DFT results

When AgIn2SbTe2 (I-4m2) is calculated with r2SCAN+rVV10, the mass density is 5.82 g/cm³, the formation energy with respect to competing phases is 16 meV/atom and the crystal binding energy relative to isolated atoms is 2.97 eV/atom. When the (0001) surface of Zr2PbC (P63/mmc) is calculated with the study of adsorption in HSE06+D4 (starting from r2SCAN's structures), the HSE06+D4 adsorption energy of hydrogen is -1.67 eV. We ran DFT-r2SCAN on Sc3TiO6 (Ia-3) (remark: the magnetic order is undecided) and found that its largest atomic magnetic moment is 0.67 μB, its μ_0M_s is 0.10 T and its energy of the lowest non-ferromagnetic order relative to the ferromagnetic state is 1 meV per magnetic atom. When Zr48BO23 (P-31m) (treated as non-magnetic) is calculated with DFT-r2SCAN, the volume is 16.0 Å³/atom. We ran r2SCAN+rVV10 on the (101) surface of Cd2Ge2AsP3 (C2) and found that its surface formation energy is 0.84 J/m2. When BaYCuSe3 (Cmcm) is calculated with r2SCAN+rVV10, the lowest optical phonon frequency at Γ is 51 1/cm and the ω_max(Γ) with LO–TO splitting is 243 1/cm. We ran r2SCAN+rVV10 on AgMnBr4 (P21/c) and found that its bulk modulus K is 22 GPa. In experiments on Ba3V2O8 (R-3m), the volume is 15.70 Å³/atom (diffraction). When gurimite (Ba3V2O8) is calculated with DFT-r2SCAN, the volume is 15.9 Å³/atom. We ran the study of a defect in HSE06 (with r2SCAN's lattice and size correction) on interstitial Ni in Ga2MoO6 (P42/mnm) and found that its deepest defect transition level measured from the nearer of the VBM and CBM (HSE06) is 0.86 eV. When Hg7Cd8TaTe8Se8 (P1) is calculated with r2SCAN+rVV10, the calculated VBM–CBM gap is 0.00 eV. When the (010) surface of BaPd2Ga (Pnma) is calculated with r2SCAN+rVV10, the surface formation energy is 0.85 J/m2. We ran DFT-r2SCAN on SmZn12 (I4/mmm) (remark: 4f moments left out) and found that its net magnetic moment μ is 0.00 μ_B/atom. We ran DFT-r2SCAN on Ba8Sr23RuO32 (Pmmm) and found that its mass density is 5.30 g/cm³, its formation energy with respect to competing phases is 94 meV/atom and its crystal binding energy relative to isolated atoms is 5.19 eV/atom. We ran DFT-HSE06 on Ba3TaAs3O (Pnma) and found that its calculated VBM–CBM gap is 1.64 eV. We ran DFT-HSE06 on tetragonal scheelite BiVO4 (I41/a) and found that its net magnetic moment μ is 0.00 μ_B/atom. We ran r2SCAN+rVV10 on the (20-1) surface of Cs4IrO4 (C2/m) and found that its semi-local DFT electron affinity (EA) is 0.36 eV and its ionization energy (IE) calculated with a semilocal XC functional is 1.36 eV. Measurements on NaBiO3 (R-3) find a band gap of 2.6 eV. When ilmenite NaBiO3 is calculated with DD-RSH-CAM with spin-orbit coupling, the calculated VBM–CBM gap is 3.87 eV. When AgInTeSe (I212121) is calculated with G0W0@r2SCAN (with r2SCAN's spin-orbit coupling added), the calculated minimum direct band gap (G0W0+SOC) is 0.81 eV and the calculated ΔE_g (direct minus fundamental, SOC-corrected G0W0) is 0.00 eV. When TmRuZn (Imma) is calculated with DFT-r2SCAN, the mass density is 10.76 g/cm³, the formation energy with respect to competing phases is -6 meV/atom and the N(E_F) is 0.60 per eV per atom. We ran DFT-r2SCAN on Tb3Be2Ge4 (C2/m) and found that its rigidity modulus is 61 GPa and its E is 150 GPa. We ran r2SCANh on Mg8Hg7CdZn16S32 (P-42m) and found that its calculated VBM–CBM gap is 2.75 eV. We ran r2SCAN+rVV10 on Dy2AsSe (010) (Pmmn) and found that its WF is 2.90 eV. When Ga4SbP3 (I-42m) is calculated with r2SCAN+rVV10, the bulk modulus K is 79 GPa. When a v_{Cd}[0] center in MgCdSe2 (P-4m2) is calculated with r2SCAN+rVV10, the vacancy-induced Δμ_tot is 0.00 μB.